1. MgY2HfO6 (space group R-3): WC calculated min. direct gap 4.431 eV
2. TlNaCdSnS4 (space group I-4): revPBE0+SOC calculated min. direct gap 3.978 eV
3. BeCd2Te3 (space group P3m1), +2.4% biaxial strain in the (0001) plane, other dimensions held: mBEEF calculated min. direct gap 1.482 eV
4. WSTe (space group R3m): GW (G0W0 from PBE) calculated min. direct gap 1.853 eV
5. Hf3SnO8 (space group I-42m), +2.4% (001) biaxial strain: PBEsol calculated min. direct gap 3.322 eV
6. KBiS2 (potassium bismuth disulfide) (space group R3m), under 3 GPa pressure: r²SCAN calculated min. direct gap 2.049 eV [experiment: KBiS2 (alloy, Fm-3m) at ambient pressure: band gap = 1.23 eV (diffuse reflectance)]
7. Ag2PbBr4 (space group C2/m), -0.75% biaxial strain in the (010) plane: HSE06 calculated min. direct gap 3.628 eV
8. SnZn4Se4Te (space group R3m): HSE06 calculated min. direct gap 1.574 eV
9. Pb2ZnS3 (space group Immm), cell parameters taken from Pb2CdS3: HSE06 calculated min. direct gap 1.668 eV
10. Sr2Ge4Sb3As (space group Cm), cell parameters taken from Sr2Sn4Sb3As: HSE06 calculated min. direct gap 0.254 eV
11. Tl2ICl (space group Amm2), +0.5% (001) biaxial strain: HSE06 calculated min. direct gap 2.347 eV
12. AgBiF4 (space group I41/amd): HSE12s calculated min. direct gap 5.471 eV
13. BaCdOSe (space group P63mc), cell parameters taken from BaCdOS: PBEsol+D3 calculated min. direct gap 1.635 eV
14. RbBaSrO6Br (space group R3m): r2SCAN+D3(BJ) calculated min. direct gap 1.727 eV
15. Fr2Tl3InCl6 (space group Amm2): r2SCAN+rVV10 calculated min. direct gap 2.840 eV
16. CuHg2AlSe4 (space group I-4): r2SCAN+D3(BJ)-ATM calculated min. direct gap 0.171 eV
17. Cs2KAlCl6 (space group Fm-3m), cell parameters taken from Cs2KScCl6: WC calculated min. direct gap 4.365 eV
18. Sr3N2 (space group C2/m): HSE06 calculated min. direct gap 1.712 eV
19. In2Al3Sb5 (space group R3m): HSE06 calculated min. direct gap 1.230 eV
20. Zn2SSe (space group P3m1), +0.5% (0001) biaxial strain: PBEsol calculated min. direct gap 1.458 eV
21. SrAgSb (space group P63/mmc): HSE06 (remark: doubtful: differences from other cells or methods may come from unequal k-meshes, smearings or other settings) calculated min. direct gap 0.979 eV
22. InAlO3 (space group R3m), -1.2% (11-20) biaxial strain: HSE06 calculated min. direct gap 4.246 eV
23. CsNaPdH2 (space group I4mm), +1.5% (001) biaxial strain: HSE06 calculated min. direct gap 1.638 eV
24. GeSiO4 (space group I41md), uniaxial strain ε = +2% along [110]: evGW@r2SCAN calculated min. direct gap 6.656 eV
25. Lu3H3I2ClBr3 (space group Cm): HISS+SOC calculated min. direct gap 4.921 eV
26. Sc2CuAgSn2S6 (space group Cm), uniaxial strain ε = +2% along [100]: HSE06 calculated min. direct gap 2.234 eV
27. SrTa2S5O (space group Cm): WC calculated min. direct gap 1.310 eV
28. AlBN2 (space group R3m), uniaxially strained by +1.6% along [0001], zero transverse strain: M11 calculated min. direct gap 10.66 eV
29. TiO2 (titania) (space group C2/m), cell parameters taken from ZrO2: HSE06 calculated min. direct gap 3.595 eV [experiment: unstrained TiO2 (anatase, I41/amd): smallest direct gap = 3.5 eV]
30. wurtzite cadmium(II) telluride, +1% (11-20) biaxial strain: r²SCAN calculated min. direct gap 1.113 eV [experiment: CdTe (wurtzite, P63mc): band gap = 1.53 eV (nanostructure, micro-photoluminescence)]
31. MgZn4Se4Te (space group Imm2): evGW0@r2SCAN calculated min. direct gap 2.564 eV
32. FrCsAt2 (space group P4/mmm), +1.6% biaxial (001) strain at constant perpendicular cell length: optB86b-vdW calculated min. direct gap 2.666 eV